Crystal  Symmetry  Case  Method  Remark  Result  lab value
BaCd2P2  P-3m1  -  DFT (PBEsol)  without LO-TO splitting  highest optical phonon frequency at Γ 257 1/cm  highest zone-centre phonon = 262 cm⁻¹ (powder, Raman)
rock salt ScAs  Fm-3m  (001)-plane biaxial strain: +2%  r2SCAN meta-GGA  -  intrinsic resistivity at 300 K 21.2 μΩ·cm  unstrained ScAs (Fm-3m): resistivity = 219 μΩ cm (powder, 300 K, four-lead)
GaInN2  I-42d  -  DFT (PBEsol)  -  B_0 159 GPa  -
SrAg2Ge2  I4/mmm  -  rev-vdW-DF2  -  average volume per atom 22.1 Å^3/atom  volume = 21.49 Å³/atom (diffraction)
2H-CuInO2  P63/mmc  -  PET-OMAD-S (machine-learned potential)  -  polycrystalline shear modulus in the Voigt-Reuss-Hill approximation 31.57 GPa; Young's modulus (Voigt–Reuss–Hill average) 87.73 GPa; single-crystal elastic constant C11 176.2 GPa; single-crystal elastic constant C12 80.09 GPa; single-crystal elastic constant C13 101.7 GPa; single-crystal elastic constant C33 331.7 GPa  -
ZnMgSe2  P3m1  +2% equibiaxial strain in (0001), other strain components zero  DFT (PBEsol)  -  mean distance to the closest neighbouring atom 2.503 Å; minimum distance from Zn to its nearest neighbors 2.464 Å; longest Zn bond length in the first coordination shell 2.523 Å  -
AlB2N3  I-4m2  -  revPBE  -  m_e* 0.44 m_0  -
ZrB2  P6/mmm  using the TaB2 cell parameters  DFT (PBEsol)  -  DOS near E_F (about ±0.2 eV) 0.099 states/eV per atom; orientationally averaged unscreened plasma frequency 4.622 eV; ab-plane unscreened plasma frequency 4.766 eV; Drude plasma energy ħω_p along the c axis 4.322 eV; ρ × λ (directional average) 21.86 10⁻¹⁶ Ω m²; basal-plane ρλ 20.17 10⁻¹⁶ Ω m²  -
rosiaite-type CaSb2O6  -  -  DFT (PBEsol)  -  calculated E_g (direct) 3.143 eV  -
NaP3  R-3m  -  HSE06@PBE  -  calculated band gap 1.25 eV  -
GeSi3  P3m1  -  AM05  -  average volume per atom 20.7 Å^3/atom  -
rock salt BaSe  -  -  DFT (PBEsol)  -  a-axis length 6.558 Å; mass per unit volume 5.093 g/cc; mean distance to the closest neighbouring atom 3.279 Å; avg. distance from Ba to its 6 NNs 3.279 Å  a = 6.59 Å (rock salt), density = 5.02 g/cm³ (B1)
HfWVC2  R3m  -  SevenNet-0 (machine-learned potential)  -  average volume per atom 12.2 Å^3/atom  -
Au3Pb  Pm-3m  on the lattice of Pd3Pb  vdW-DF  -  calculated band gap 0.00 eV  -
TiPbO3  P4mm  (001)-plane biaxial strain: +1%  DFT (PBEsol)  -  average volume per atom 12.5 Å^3/atom  unstrained TiPbO3 (P4mm): volume = 12.62 Å³/atom (298 K, diffraction)
GeC  R-3m  uniaxially strained by +3% along [1-100], zero transverse strain  PET-MAD-S 1.6 (machine-learned potential)  -  strain energy 11.60 meV/atom; uniaxial stress (tension positive) 9.676 GPa  -